First-principles data

In2AlAs2Sb [Imm2], (010) surface, 6.5 Å film
functional: DFT (LDA)
remark: doubtful
work function Φ: 4.87 eV

rutile TiO2 [P42/mnm], point defect v(Ti)^0, biaxially strained by -1% in the (001) plane, cell of 48 atoms
functional: DFT-PBEsol
average nearest-neighbor outward relaxation at the defect site: 0.169 Å
maximum host-atom displacement: 0.400 Å

CoNi3Al4 [Im-3m], point defect v(Al)^0, calculated in a cell of 32 atoms
functional: DFT-PBEsol
remark: doubtful
net spin magnetic moment per cell: 2.988 Bohr magnetons

AgZn2InSe4 [P1]
functional: HSE03
calculated widest band gap in the vicinity of the Fermi level: 0.711 eV
calculated occupied-unoccupied gap: 0.711 eV

Y3Hf3CoHg2 [Amm2], point defect Y(Hf)^0 (next to 2 Co), calculated in a cell of 27 atoms
functional: DFT-PBEsol
maximum host-atom displacement: 0.158 Å

CoMn [Pm-3m], (110) facet, 4.0 Å thin film
functional: DFT-PBE
remark: doubtful: it includes the strain energy of another functional's geometry
surface formation energy: 2.66 J/m2

InAl3P4 [Cm]
functional: DFT-PBE
ρ: 3.000 g/cm^3
average nearest-neighbour interatomic distance: 2.402 Å
unit-cell parameter a: 14.71 Å
b: 3.960 Å
lattice parameter c: 6.862 Å
conventional-cell β: 117.7 degrees

Ti3Ta2Si3 [Ama2], point defect Al(Si) (site 3 of 3), sublattice concentration 1/12
functional: DFT (r2SCAN)
substitution energy: 1.06 eV

Ta2NbSi6 [C222], (001) facet, 6.6 Å thin film
functional: DFT-PBEsol
surface formation energy: 2.62 J/m2

α-PbO2-type SnO2, (001) facet, 7.9 Å thin film
functional: DFT-PBE
electron affinity: 6.68 eV
experiment: SnO2 (P42/mnm): electron affinity 4.5 eV

wurtzite ZnO [P63mc]
functional: DFT-PBEsol
unit-cell parameter a: 3.238 Å
lattice parameter c: 5.225 Å
ρ: 5.698 g/cm^3
average nearest-neighbour interatomic distance: 1.973 Å
shortest interatomic distance d_min: 1.973 Å
experiment: a = 3.249, c = 5.205 Å (hexagonal), density 5.66 g/cm³ (300 K)

WMoN2 [P3m1], point defect v(Mo)^0 (site 2 of 2), calculated in a cell of 32 atoms
functional: DFT-PBE
average nearest-neighbor outward relaxation at the defect site: 0.000 Å
maximum host-atom displacement: 0.108 Å

B2 CoAl, (110) facet, 4.0 Å thin film
functional: MEAM (force field)
surface formation energy: 1.53 J/m2

TiNiS2 [Imm2], (010) surface, 16.9 Å film
functional: DFT-PBEsol
average nearest-neighbour interatomic distance: 2.270 Å
slab thickness between the outermost nuclei: 16.44 Å
shortest interatomic distance d_min: 2.199 Å

α-HfNBr, free-standing 2D crystal, 3 monolayers
functional: r2SCAN+rVV10
electron affinity: 3.87 eV

TiSn3O8 [P3m1]
functional: DFT-PBEsol
ρ: 2.666 g/cm^3
average nearest-neighbour interatomic distance: 1.862 Å
unit-cell parameter a: 6.168 Å
lattice parameter c: 10.06 Å
mean Sn–neighbor distance (4 nearest neighbors): 1.917 Å

Cu3Se2 [P-421m]
functional: DFT-PBEsol
V/N: 16.9 Å^3/atom
experiment: volume 17.56 Å³/atom (diffraction)

Ga3P2As [P3m1], (11-20) surface, 5.8 Å film
functional: MS2
ionisation energy: 5.45 eV

PdSeO3 [P21/m], free-standing 2D crystal, 1L
functional: optB88-vdW
ionisation energy: 5.34 eV

Zr5CuPb3 [P63/mcm], Ni substituting for Cu, 1 in 4
functional: DFT (r2SCAN)
average DOS within approximately ±0.4 eV of the Fermi level: 0.738 states/eV per atom

HfZrCO [R3m], (11-20) facet, 6.5 Å thin film
functional: DFT (r2SCAN)
average DOS within approximately ±0.2 eV of the Fermi level: 0.522 states/eV per atom

GeSiO4 [Cmmm], (010) facet, 9.2 Å thin film
functional: HSE06@PBE
calculated bandgap: 3.91 eV

3R-MoS2 [R3m], sheet, 5 layers
functional: PET-MAD-S 1.6+D3(BJ) (machine-learned potential)
energy of cleavage: 0.49 J/m2

In3GaP4 [R3m], (11-20) facet, 8.2 Å thin film
functional: DFT-PBEsol
surface formation energy: 0.67 J/m2